We ran LDA on CaFe5 (space group P6/mmm) (remark: doubtful: it includes the strain energy of another functional's geometry) and found that its formation energy is 0.3 eV atom⁻¹. We ran r2SCAN on Sr3Mg2Ag2Bi4 (space group P-3m1) and found that its cell volume per atom is 31 Å3/atom. We ran PBEsol on GeSi₁₀C₅ (space group P3m1) and found that its formation energy is 0.6 eV atom⁻¹. We ran WC on NiPtFeCo (space group P4mm) and found that its magnetic moment per atom is 1.5 Bohr magnetons per atom. Experiment gives Fe0.25Co0.25Ni0.25Pt0.25 (alloy, Fm-3m) a saturation moment per atom of 1.464 μB (magnetization isotherm at 50 K). When AlIr₂Mn₂Ti₂Ge (space group P4̄m2) is calculated with r2SCAN, the theoretical band gap Eg is 0.0 eV. When LuY₃La₂O₉ (space group P3m1) is calculated with mBJ, the theoretical band gap Eg is 5.0 eV. When PtCo₆Ir (space group P6̄m2) is calculated with HISS, the theoretical band gap Eg is 0.0 eV. We ran AM05 on Sn₃Si₄Ge₇ (space group R3m) (R3m-type order, 29% pairs of dissimilar atoms) and found that its N(E) within ~0.4 eV of EF is 0.069 states/eV per atom. We ran HSE06 on Sn₂CdPbSe₄ (space group P1̄) (remark: doubtful: it includes the strain energy of another functional's geometry) and found that its energy relative to the P2/m ordering is -9.372 meV atom⁻¹. When AuHf₄AsO₂ (space group P6̄m2) is calculated with LAK (remark: doubtful: it includes the strain energy of another functional's geometry), the formation energy is -1.4 eV atom⁻¹. We ran BEEF-vdW on Al₅W₂Ti (space group P4/mmm) (-0.5% strain applied along the [110] axis) and found that its N(E) within ~0.2 eV of EF is 0.610 states/eV per atom, its strain energy Es is 0.291 meV atom⁻¹ and its uniaxial stress (tension positive) is -1.267 GPa. When Sc₂SbS (space group Pmmn) is calculated with HSE06, the formation energy is -1.5 eV atom⁻¹.